Volume: theory against experiment

### CaLaFe2O6 (P-1)
| source | value | notes |
|---|---|---|
| DFT-r2SCAN | 11.46 Å³/atom | calculated |
| experiment | 12.11 Å³/atom | diffraction |

### orthorhombic PdS2
| source | value | notes |
|---|---|---|
| DFT-HSE06 | 22.09 Å³/atom | calculated |
| DFT-PBEsol | 18.87 Å³/atom | calculated |
| DFT-r2SCAN | 20.06 Å³/atom | calculated |
| BEEF-vdW | 21.45 Å³/atom | calculated |
| r²SCANh | 20.19 Å³/atom | calculated |
| SCAN | 19.93 Å³/atom | calculated |
| DFT-PBE | 22.51 Å³/atom | calculated |
| DFT (LDA) | 17.6 Å³/atom | calculated |
| experiment | 18.99 Å³/atom | diffraction |

### rhombohedral KAsF6
| source | value | notes |
|---|---|---|
| DFT-r2SCAN | 15.44 Å³/atom | calculated |
| DFT-HSE06 | 15.11 Å³/atom | calculated |
| PET-MAD-S 1.6 (machine-learned potential) | 13.71 Å³/atom | calculated |
| DFT-PBE | 15.41 Å³/atom | calculated |
| DFT (LDA) | 12.3 Å³/atom | calculated |
| PBE+D4 | 14.49 Å³/atom | calculated |
| PBE+D3 | 14.23 Å³/atom | calculated |
| PBE0 | 15.05 Å³/atom | calculated |
| experiment | 14.17 Å³/atom | 291 K, diffraction |

### Bi3O2(AsO4)2 (P-1)
| source | value | notes |
|---|---|---|
| DFT-r2SCAN | 13.98 Å³/atom | calculated |
| experiment | 14.34 Å³/atom | diffraction |